Calculations on MnRhIrSi in F-43m with DFT (PBEsol) yield a calculated band gap of 0.00 eV.
Calculations on a (100)-oriented surface of ZrAu2 in No. 139 (7.1 Å film) with HSE06 hybrid DFT yield a calculated band gap of 0.00 eV.
Calculations on SnGe3STe3 in Pm with HSEsol yield a calculated band gap of 0.23 eV.
Experiment gives bulk BiMnO3 (monoclinic distorted perovskite, C2/c) a band gap of 0.9 eV (powder, soft X-ray emission and absorption). With DFT (PBEsol), we obtain for a (100)-oriented surface of bismuth manganite in No. 62 (8.4 Å film) (remark: doubtful: the gap is so narrow that the bands may be crossed or inverted) a calculated band gap of 0.10 eV.
With r2SCAN meta-GGA, we obtain for a (110)-oriented surface of Ru4PdSi5 in No. 123 (8.3 Å film) a calculated band gap of 0.00 eV.
Calculations on the (10-10) surface of FrMnBr3 in P63/mmc (13.2 Å film) with HSE12s (remark: not the ground state) yield a calculated band gap of 4.61 eV.
Calculations on a (100)-oriented surface of La3Mn2N5 in No. 71 (5.4 Å film) with PBEsol+DMFT (remark: not the ground state) yield a calculated band gap of 0.00 eV.
Calculations on the (11-20) surface of CoCu5Sn6 in R-3 (3.5 Å film) with HSE03 yield a calculated band gap of 0.00 eV.
With HSE03, we obtain for MgNiIn in Pnma a calculated band gap of 0.00 eV.
With HSE03, we obtain for NiAuSn8Sb10 in No. 65 a calculated band gap of 0.00 eV.
Calculations on a (100)-oriented surface of Pt7Ag5 in No. 10 (11.9 Å film) with BLYP yield a calculated band gap of 0.00 eV.
Calculations on CdHg2Zn2Te5 in R3m with HSE06 hybrid DFT yield a calculated band gap of 0.85 eV.
Calculations on a 2D slab of Hf3Se4Te2 in No. 12 (2 layers) with r2SCAN meta-GGA yield a calculated band gap of 0.27 eV.
With HSE12s, we obtain for a (311)-oriented surface of L12 VRh3 (5.7 Å film) a calculated band gap of 0.00 eV.
With DFT-LDA, we obtain for a (100)-oriented surface of rubidium copper trichloride in No. 139 (13.6 Å film) a calculated band gap of 0.23 eV.
With HSE06 hybrid DFT, we obtain for HfIrCoAl in I-4m2 a calculated band gap of 0.00 eV.
Calculations on the (100) surface of CaAg2SiSe4 in I222 (10.6 Å film) with HSE06 hybrid DFT (remark: doubtful: the cells may differ in a second way, such as a distortion that only some of them made, so their differences needn't come from the stated change) yield a calculated band gap of 1.31 eV.
Experimentally, bulk Sn (α (gray tin), Fd-3m) has a band gap of 0.0 eV (zero-gap). Calculations on a (0001)-oriented surface of hcp tin in No. 194 (16.0 Å film) with HSE12 yield a calculated band gap of 0.00 eV.
Calculations on Lu5Sc3C6 in P1 with DFT (PBEsol) yield a calculated band gap of 0.30 eV.
With r2SCAN+rVV10, we obtain for the (100) surface of CaTiN2 in Pmmn (5.4 Å film) a calculated band gap of 1.88 eV.
Calculations on a (110)-oriented surface of Mn2FeGe in No. 216 (4.0 Å film) with HSE06 hybrid DFT yield a calculated band gap of 0.00 eV.
Calculations on Ca4RhAg3 in No. 166 with HSE06 hybrid DFT yield a calculated band gap of 0.00 eV.
With HISS+SOC, we obtain for a sheet of Hf2ZrTaS8 in C2/m (2 layers) a calculated band gap of 0.00 eV.
With HSEsol, we obtain for Ra2Sn in Fm-3m a calculated band gap of 0.15 eV.